Simulation summary

Formula; Space group; System; Method; Remark; Result; experimental value
NbSiC₂; No. 156; -; PET-OMat-S (machine-learned potential); -; formation enthalpy 0.03 eV/atom; -
Si₅C₄Ge; No. 160; P = 12 GPa; r²SCAN; doubtful: the cell's symmetry or starting geometry may have kept it from a lower structure; D(E) averaged from about 0.2 eV below to about 0.2 eV above E_F 0.171 states/eV per atom; -
Co₃Ni₄Cu; No. 99; -; EAM (force field); -; minimum optical phonon frequency ω_min at the Γ point (imaginary modes negative) 79.14 cm-1; -
HfSiO₄; No. 46; -; AM05; -; theoretical VBM–CBM gap 5.00 eV; HfSiO4 (amorphous): band gap 6.0 eV
Mg₆HgTe₇; No. 160; -; LDA; -; formation enthalpy -0.73 eV/atom; -
SnSi₇Ge₈; No. 115; -; PBEsol; doubtful: the gap is so narrow that the bands may be inverted; CBM effective mass 0.29 m_e; -
YInAlN₃; No. 4; shear strain of +2.4% between the [100] and [010] directions; PBE0; -; theoretical min. direct gap 4.048 eV; -
Si6CGe5; P3m1; -3% biaxial strain in the (0001) plane; PET-MAD-S 1.6 (machine-learned potential); -; mean atomic volume 18.5 Å3/atom; -
RbBi2; Fd-3m; +2% biaxial strain in the (001) plane; revPBE; -; "total energy per atom referenced to zero strain 2.269 meV/atom; mean in-plane normal stress in the tension-positive convention 0.539 GPa"; -
wurtzite InP; P63mc; -; GFN1-xTB (tight binding); without LO-TO splitting; maximum zone-center phonon frequency (no LO-TO splitting) 336 cm-1; InP (zinc blende, F-43m): highest zone-centre phonon 302 cm⁻¹ (confocal micro-Raman)
Ag₃BiS₃; No. 161; -; PET-OMat-S (machine-learned potential); -; incompressibility 22 GPa; -
BaLi₂; No. 191; -; PBE+D3; -; formation enthalpy 0.02 eV/atom; -
VNbSe₄; No. 65; (001)-plane biaxial strain: -1%; PBEsol; -; "longest V bond length in the first coordination shell 2.458 Å; perpendicular strain ε_⊥ along the (001) normal 0.798 %"; -
Pb₂SnS₃; No. 164; -; PBE; doubtful: the gap is so narrow that the bands may be crossed or inverted; theoretical VBM–CBM gap 0.14 eV; -
Nb₃Mo₃C₂N₄; No. 164; -; r²SCAN; -; mean atomic volume 10.7 Å3/atom; -
TaHf₂N₃; No. 8; -; MACE-MPA-0 (machine-learned potential); -; mean atomic volume 11.5 Å3/atom; -
SrMnCoAs₂; No. 119; (001)-plane biaxial strain: -1.6%; PBEsol; -; perpendicular strain ε_⊥ along the (001) normal 3.287 %; -
Al₇P₂As₅; No. 160; -; PBE; -; "D_calc 3.261 g/cm3; average distance from each atom to its closest neighbor 2.437 Å; length of lattice vector a 4.006 Å; unit-cell parameter c 68.72 Å; average distance from the Al site to its 4 nearest neighbors 2.454 Å"; -
CuPt-ordered InGaSb₂; No. 160; (0001)-plane biaxial strain: +0.75%; r²SCAN; -; mean atomic volume 32.4 Å3/atom; -
Ni₃Sn₂Bi₂; No. 8; +2% strain applied along the [100] axis; PBEsol; -; "length of lattice vector a 12.68 Å; cell parameter along the b axis 4.079 Å; unit-cell parameter c 5.352 Å; D_calc 10.32 g/cm3; average distance from each atom to its closest neighbor 2.624 Å; minimum first-shell distance around Ni 2.530 Å"; -
TaNi9Al2; P4/mmm; -; PBE; -; mean atomic volume 11.6 Å3/atom; -
LiMnVF₆; No. 102; (110)-plane biaxial strain: -0.75%; r²SCAN; -; "length of lattice vector a 4.688 Å; unit-cell parameter c 9.295 Å; D_calc 3.687 g/cm3; average distance from each atom to its closest neighbor 1.966 Å; minimum first-shell distance around Li 1.986 Å; longest Li bond length in the first coordination shell 2.070 Å"; "unstrained LiMnVF6 (P42nm): a = 4.735, c = 9.41 Å (293 K, diffraction); unstrained LiMnVF6 (trigonal, LiMnGaF6 type, P321): density 3.705 g/cm³ (X-ray density)"
MnCu₄In; No. 186; -; PBE; -; theoretical band gap on the k-point mesh, which may exceed the true gap (0 if below 0.1 eV) 0.00 eV; -
wurtzite GaP; No. 186; under biaxial strain of +4.5% in the (112̄0) plane, other dimensions fixed; GFN1-xTB (tight binding); -; minimum optical phonon frequency ω_min at the Γ point (imaginary modes negative) 75.84 cm-1; -